DFT results

Task: estimate the SevenNet-l3i5 (machine-learned potential) result for Ni5Pt3CoFe3 in Pmm2, orthorhombic.
Answer: formation energy -0.1 eV per atom

Task: estimate the LAK result for Ag3Ta in Pm-3m, cubic (uniaxial [111] strain of +3%).
Answer: DOS near E_F (about ±0.2 eV) 1.630 states/eV per atom

Q: What does HSE03 give for Ge2Sc2Te5 in P-3m1, trigonal?
A: The calculated minimum direct band gap is 0.940 eV.

Task: estimate the PBEsol result for YbC6 in P63/mmc, hexagonal (under biaxial strain of -1.5% in the (0001) plane).
Answer: a-axis lattice constant 4.259 Å, c 8.837 Å, density 5.864 g/cm3, ⟨d_NN⟩ 1.592 Å, minimum first-shell distance around Yb 2.626 Å and longest Yb bond length in the first coordination shell 2.626 Å
Experimentally, unstrained YbC6 (P63/mmc) has a = 4.32, c = 9.147 Å (first-stage graphite intercalation compound, X-ray diffraction).

Task: estimate the PBE result for ordered Cd0.25Mg0.75O in P-4m2, tetragonal.
Answer: mean atomic volume 13 Å³/atom

Q: What does WC give for AlTa3C2 in P63/mmc, hexagonal (+2% (0001) biaxial strain, out-of-plane dimension fixed)?
A: The DOS near E_F (about ±0.4 eV) is 0.262 states/eV per atom.

Q: What does LDA give for marcasite FeS2 in Pnnm, orthorhombic (remark: doubtful)?
A: The hole eff. mass (directional harmonic avg.) is 0.751 m₀.

Q: What does optB88-vdW give for AgLi5O2S in P4/mmm, tetragonal?
A: The electron effective mass m* is 0.96 m₀.

Task: estimate the PW91 result for Mo5B6 in Cmmm.
Answer: DOS near E_F (about ±0.4 eV) 0.404 states/eV per atom

Q: What does PBEsol give for NiPtFeMn in Pmmm, orthorhombic (+2.4% (010) biaxial strain, out-of-plane dimension fixed)?
A: The DOS near E_F (about ±0.2 eV) is 1.055 states/eV per atom, the ⟨v_F⟩ is 2.941 10⁵ m/s, the spin polarization around the Fermi energy is -54.30 % and the largest local spin magnetic moment μ_spin is 3.433 μB.

Task: estimate the PBE+rVV10L result for ordered W0.5Mo0.5 in Cmmm, orthorhombic (remark: doubtful: it includes the strain energy of another functional's geometry).
Answer: formation energy 0.0 eV per atom

Task: estimate the PBE result for TaNbC in P2/m (-1% biaxial strain in the (001) plane).
Answer: DOS near E_F (about ±0.2 eV) 0.327 states/eV per atom

Task: estimate the PBEsol result for SrY2Ta2O9 in I4/mmm (at 4 GPa).
Answer: electron effective mass m* 0.41 m₀

Q: What does PBE give for Cr2InCuSe6 in R3, rhombohedral (remark: doubtful: it includes the strain energy of another functional's geometry)?
A: The formation energy is -0.3 eV per atom.

Q: What does PBEsol give for ordered Sn0.5Si0.5Ge4C in Cm, monoclinic?
A: The a-axis lattice constant is 19.89 Å, the cell length b is 3.796 Å, the c is 6.579 Å, the density is 5.325 g/cm3, the ⟨d_NN⟩ is 2.208 Å and the angle β between the conventional lattice vectors a and c is 109.3 °.

Q: What does PBE give for TiMo3N4 in P-6m2 (+1% biaxial strain in the (11-20) plane)?
A: The DOS near E_F (about ±0.2 eV) is 0.456 states/eV per atom, the elastic strain energy is 4.158 meV atom⁻¹ and the mean in-plane stress (negative in compression) is 6.845 GPa.

Q: What does LDA give for FeB-type TiB (under biaxial strain of -0.5% in the (001) plane)?
A: The a-axis lattice constant is 5.981 Å, the cell length b is 2.993 Å, the c is 4.502 Å, the density is 4.835 g/cm3, the ⟨d_NN⟩ is 2.043 Å and the minimum first-shell distance around B is 1.779 Å.
Experiment gives TiB (Pnma) a = 6.14, b = 3.06, c = 4.57 Å (polycrystal, Debye-Scherrer X-ray powder diffraction, on the paper's own axes). Experiment gives unstrained TiB (orthorhombic, Pnma) a density of 4.56 g/cm³ (theoretical density).

Q: What does PBE give for MoNiSr2O6 in Fm-3m, cubic (at a pressure of 4.5 GPa)?
A: The total magnetic moment per atom is 0.2 μB/atom.

Task: estimate the PBE result for HfO2 in P42/nmc, tetragonal (at a pressure of 5 GPa).
Answer: (V − V_0)/V_0 -2.627 %

Task: estimate the HSE06 result for ZnCdMgO3 in P3m1, trigonal (under biaxial strain of +1% in the (0001) plane).
Answer: calculated electronic band gap 1.3 eV

Q: What does PET-OMat-S (machine-learned potential) give for Ni4Pt2FeCo in Pmmm, orthorhombic?
A: The mean atomic volume is 12 Å³/atom.

Task: estimate the rev-vdW-DF2 result for B6N5As in R32, rhombohedral (at a pressure of 1.5 GPa).
Answer: calculated electronic band gap 1.6 eV

Task: estimate the PBE result for MnP-type PdGe in Pnma (-2.25% uniaxial strain along [001], other dimensions held).
Answer: calculated electronic band gap 0.0 eV

Q: What does PET-OMat-S (machine-learned potential) give for NaLiPd6 in C2/m (+2% biaxial strain in the (001) plane)?
A: The elastic strain energy is 4.326 meV atom⁻¹ and the mean in-plane stress (negative in compression) is 2.104 GPa.

Q: What does PBE give for Cd3SSeTe in Cm, monoclinic (Cm ordering, 57% unlike pairs)?
A: The density is 5.227 g/cm3, the ⟨d_NN⟩ is 2.639 Å, the a-axis lattice constant is 7.648 Å, the cell length b is 13.27 Å, the c is 7.645 Å and the angle β between the conventional lattice vectors a and c is 109.4 °.

Task: estimate the PBE+D3(BJ) result for AuAlCl4 in C2/m.
Answer: hole eff. mass (directional harmonic avg.) 2.772 m₀

Task: estimate the r2SCAN result for WZrSi2 in Pmmm, orthorhombic.
Answer: longest Si bond length in the first coordination shell 3.034 Å

Task: estimate the PBEsol result for ZrHf2GeO8 in C2/m, monoclinic.
Answer: mean atomic volume 10 Å³/atom

Task: estimate the PBE result for Pt2Co3Re3 in P-6m2, hexagonal.
Answer: total magnetic moment per atom 0.3 μB/atom

Task: estimate the PBEsol result for PtNi3 in R-3m, rhombohedral (at the lattice parameters of Ni3Fe).
Answer: Drude plasma energy ħω_p along the c axis 6.461 eV, direction-averaged ρλ 4.394 10⁻¹⁶ Ω m², resistivity–mean free path product in the basal plane 4.152 10⁻¹⁶ Ω m² and bulk resistivity × MFP, c direction 4.974 10⁻¹⁶ Ω m²

Q: What does MACE-MPA-0 (machine-learned potential) give for TaRuIrCo in Pmmm (remark: without LO-TO splitting)?
A: The ω_max(Γ) is 196 cm⁻¹.

Q: What does HSEsol give for Bi2Ba3O6 in I4/mmm, tetragonal (at the lattice parameters of Ba3In2O6)?
A: The calculated electronic band gap is 1.2 eV.